ordered Nb0.5Ta0.5Si (Pmm2)
functional: PBEsol
longest distance from Ta to its first shell of neighbours: 3.237 Å

tetragonal strontium titanate (I4/mcm)
functional: vdW-DF
volume: 12.6 Å³/atom
measured: volume 11.84 Å³/atom (diffraction)